Simulation summary

crystal & space group & functional & remark & maximum zone-center phonon frequency (no LO-TO splitting) [cm⁻¹] & lab value \\
\hline
ZnSiCS & R3m & PET-OMat-S (machine-learned potential) & without LO-TO splitting & 666 & - \\
Li5Cl3Br2 & R-3m & PET-MAD-S 1.6+D3(BJ) (machine-learned potential) & without LO-TO splitting & 394 & LiBr0.4Cl0.6 (alloy, Fm-3m): highest zone-centre phonon 181 cm⁻¹ (film, 295 K, far-infrared transmission minimum) \\
MoNi & P4/mmm & DFT (PBEsol) & without LO-TO splitting & 247 & - \\
AuInTe$_{2}$ & P3m1 & DFT (PBEsol) & without LO-TO splitting & 171 & - \\
CdZn$_{4}$S$_{4}$Te & R3m & MACE-MPA-0 (machine-learned potential) & without LO-TO splitting & 303 & - \\
RuNiAl$_{2}$ & P4/mmm & PET-OMat-S (machine-learned potential) & without LO-TO splitting & 379 & - \\
Ag4TiS4 & I-42m & DFT (PBEsol) & without LO-TO splitting & 388 & - \\
FeNiGe$_{2}$ & Pmn2$_{1}$ & DFT (PBEsol) & without LO-TO splitting & 316 & - \\
HfTi2N2O & I4mm & SevenNet-0 (machine-learned potential) & without LO-TO splitting & 572 & - \\
BaLa$_{2}$ZrO$_{6}$ & P2$_{1}$/c & MACE-MPA-0 (machine-learned potential) & without LO-TO splitting & 622 & - \\
Cs$_{2}$SnBr$_{2}$I$_{4}$ & I4/mmm & PET-OMat-S (machine-learned potential) & without LO-TO splitting & 184 & - \\
Mg4ZnO5 & I4/mmm & rigid-ion Morse (force field) & without LO-TO splitting & 683 & - \\